Calculated properties

Compound & System & observed & Method & Volume [Å³ per atom] \\
\hline
β-platinic oxide & +1.2% biaxial strain in the (001) plane & - & r2SCAN & 11.0 \\
wurtzite zinc telluride & - & volume = 27.59 Å³/atom (diffraction) & r2SCAN+D3(BJ) & 27.8 \\